Computed values

Hf2Si3C5 (R3m, no. 160), +2% (0001) biaxial strain / DFT (PBE) / computed band gap: 1.01 eV
ideal beta-cristobalite GeO2 (Fd-3m, no. 227), +1% (110) biaxial strain / PBE+D3(BJ) / computed band gap: 2.29 eV; vs experimental value: unstrained GeO2 (amorphous): optical gap = 5.63 eV
ordered Cd0.5Hg0.5Br2 (P-4m2, no. 115), -0.75% (001) biaxial strain / HSE06@PBE / computed band gap: 2.80 eV
HfCrCSi (R3m), at 6 GPa / DFT-LDA / computed band gap: 0.00 eV
MgGe2ZrO5 (P3m1, no. 156), -0.75% (0001) biaxial strain / HSE06@PBE / computed band gap: 2.34 eV
ScTaO4 (C2/c, no. 15) / HSE06 hybrid DFT / computed band gap: 5.33 eV
M'-YTaO4 (P2/c, no. 13), -1.5% (001) biaxial strain / DFT-LDA / computed band gap: 3.97 eV; vs experimental value: YTaO4 (P2/c): optical gap = 5.1 eV (at an unstated temperature, from absorption and luminescence, on a powder)
ordered NiGe0.25Si0.75 (R3, no. 146), +1.2% (0001) biaxial strain / DFT (PBEsol) / computed band gap: 0.00 eV